According to DFT (PBEsol), ordered InP0.4As0.6 [#44] ((010) in-plane biaxial strain of -0.75%) has a computed band gap of 0.0 eV. Experimentally, InP0.4As0.6 (alloy, F-43m) has a band gap of 0.79 eV (film, 77 K, photoluminescence). According to SevenNet-l3i5 (machine-learned potential), KScTi2O6 [#38] has a volume of 12 Å3/atom. At the revPBE level, rock-salt hafnium mononitride [#225] (at p = 5 GPa) shows a mean density of states in a window of roughly ±0.2 eV centred on EF of 0.307 states/eV per atom and a ⟨vF⟩ of 10.80 10⁵ m/s. At the DFT-LDA level, SbFeO3 [#160] (+1.5% [1-100] uniaxial strain) shows a mean density of states in a window of roughly ±0.2 eV centred on EF of 0.678 states/eV per atom, a DOS spin polarization near EF of -69.74 %, a maximum spin magnetic moment on a single atom of 2.164 μB, a strain energy of 1.052 meV per atom and a uniaxial stress σ (positive in tension) of 2.246 GPa. According to optB88-vdW+U, PbZnI4 [#156] (in the unit cell of PbCdI4) has a directionally averaged hole effective mass (harmonic mean) of 0.779 mₑ. According to Tersoff (force field), Ge7Si [C2/m] (+0.5% biaxial strain in the (001) plane) has a volume of 22 Å3/atom. At the DFT (PBE) level, ordered Zr0.5Ti0.5O2 [#119] (uniaxially strained by +3% along [001], zero transverse strain) shows an average nearest-neighbor distance ⟨dNN⟩ of 2.018 Å, a shortest Ti nearest-neighbour distance of 2.005 Å and a longest Ti bond length in the first coordination shell of 2.019 Å. According to LAK, collapsed tetragonal LaFe2As2 [#139] has a mean density of states in a window of roughly ±0.2 eV centred on EF of 0.621 states/eV per atom. At the PET-OMAD-S+D3(BJ) (machine-learned potential) level, ZnGeN2 [P3m1] shows a lowest Γ-point phonon frequency excluding acoustic modes (imaginary reported as negative) of 117.6 cm⁻¹. According to DFT (PBEsol), Li3In [#225] has a computed band gap of 0.0 eV. According to DFT (PBE), Pb2TiSnO6 [#99] has a computed band gap of 1.7 eV. According to DFT-LDA, ordered Cd0.5Zn2.5As2 [#111] has a volume of 20 Å3/atom. According to RPBE, PbTiO2S [#123] (in the unit cell of PbHfO2S) has a computed band gap of 0.7 eV. According to DFT (PBEsol), HfNbC2 [#123] has a ρ0λ within the basal plane of 10.60 10⁻¹⁶ Ω m² and a ρ0 × λ (∥ c) of 9.030 10⁻¹⁶ Ω m². According to DFT-LDA, ordered Ta0.75Nb0.25C [#13] (remark: doubtful: it includes the strain energy of another functional's geometry) has a ΔE relative to the I4/mmm configuration of -0.644 meV per atom. At the PBE+U level, Zn2VAsO7 [#12] (C2/m ordering, 100% unlike pairs) (remark: doubtful) shows a directionally averaged hole effective mass (harmonic mean) of 2.061 mₑ. At the MACE-MPA-0 (machine-learned potential) level, BaHfAl4 [#216] (remark: without LO-TO splitting) shows a highest-frequency Γ mode without LO–TO splitting of 325 cm⁻¹. According to DFT (PBE), HfNbSe4 [P2/m] (at 4 GPa) has a mean density of states in a window of roughly ±0.2 eV centred on EF of 0.419 states/eV per atom. According to DFT (PBEsol), Na3PAs2Cl2 [Fmm2] has a computed band gap of 0.0 eV. At the PBE+D3 level, SrCdSi3 [#107] shows a mean density of states in a window of roughly ±0.2 eV centred on EF of 0.302 states/eV per atom. According to PBE+D3(BJ), Ba4Zn2AsPBi2 [Cm] (+1.5% biaxial strain in the (001) plane) (remark: doubtful) has a directionally averaged hole effective mass (harmonic mean) of 0.221 mₑ. At the mBJ level, ordered Hf0.75Zr0.25O2 [#115] ((100) in-plane biaxial strain of -0.8%) shows a computed band gap of 5.5 eV. At the HSE06@PBE level, a two-dimensional crystal of GeSb2Te4 (GST-124) shows a computed band gap of 0.8 eV. At the DFT (PBE) level, IrCoCu4Al6 [P2/m] (at 8 GPa) shows a computed band gap of 0.0 eV. According to PET-OMat-S (machine-learned potential), WMoMnB2 [#65] ((001) in-plane biaxial strain of -0.75%) has a strain energy of 1.308 meV per atom and a half-trace of the in-plane stress tensor (compression negative) of -2.586 GPa. According to DFT (PBEsol), Pt2GaSb [#31] ((001) in-plane biaxial strain of +2.4%) has a volume of 18 Å3/atom. According to PET-OMat-S (machine-learned potential), NiAs-type chromium(II) telluride (shear strain of +1.8% between the [1-100] and [0001] directions) has a strain energy of 0.597 meV per atom and a shear stress of 0.473 GPa. At the DFT (PBE) level, Lu2HfSiO7 [#8] shows an electron band mass of 0.45 mₑ. At the PBEsol0 level, WMoS3Se [#156] ((0001) in-plane biaxial strain of +0.8%) shows a computed band gap of 1.6 eV. At the PBE+U level, Bi2Mn4O11 [#12] shows a net spin moment of 0.0 μ_B/atom. According to HSE06@PBE, YAl2N3 [#36] (+1% [010] uniaxial strain) has a computed minimum direct band gap of 3.741 eV. At the r2SCAN meta-GGA level, Sr2Ag2AsSb [#187] (remark: doubtful) shows a mean density of states in a window of roughly ±0.2 eV centred on EF of 0.012 states/eV per atom.